Simulation summary

BeHg₃S₂Te₂ [R3m], on the lattice of BeCd3S2Te2
functional: PET-OMat-S (machine-learned potential)
remark: without LO-TO splitting
ω_max(Γ): 572 cm⁻¹

Ba₂VO₄ [I4/mmm], +3% biaxial strain in the (100) plane, other dimensions held
functional: r2SCAN
remark: without LO-TO splitting
ω_max(Γ): 552 cm⁻¹

CrGe2 [P6222]
functional: CHGNet 0.3.0 (machine-learned potential)
remark: without LO-TO splitting
ω_max(Γ): 215 cm⁻¹

MoSiSb [P4/nmm]
functional: PBEsol
remark: without LO-TO splitting
ω_max(Γ): 383 cm⁻¹

Heusler MnPd2Ge [Fm-3m]
functional: optPBE-vdW
remark: without LO-TO splitting
ω_max(Γ): 188 cm⁻¹

AgSnF₆ [P1̄], +3% biaxial strain in the (001) plane, other dimensions held
functional: PET-OMAD-S (machine-learned potential)
remark: without LO-TO splitting
ω_max(Γ): 578 cm⁻¹

AgAuTe2 [C2/m]
functional: r2SCAN
remark: without LO-TO splitting
ω_max(Γ): 170 cm⁻¹

GaP (gallium(III) phosphide) [P4₂/mnm]
functional: r2SCAN
remark: without LO-TO splitting
ω_max(Γ): 399 cm⁻¹
experiment: GaP (F-43m): highest zone-centre phonon 364.8 cm⁻¹ (far-infrared ellipsometry)

BaPdGe3 [I4mm]
functional: MACE-MPA-0 (machine-learned potential)
remark: without LO-TO splitting
ω_max(Γ): 183 cm⁻¹

InGaAs₂ [R3m]
functional: PBEsol
remark: without LO-TO splitting
ω_max(Γ): 254 cm⁻¹

Cd₄Zn₂S₃Se₃ [P3m1]
functional: PBEsol
remark: without LO-TO splitting
ω_max(Γ): 319 cm⁻¹

Cs₂NaAlBr₆ [Fm3̄m]
functional: r2SCAN+D3(BJ)-ATM
remark: without LO-TO splitting
ω_max(Γ): 280 cm⁻¹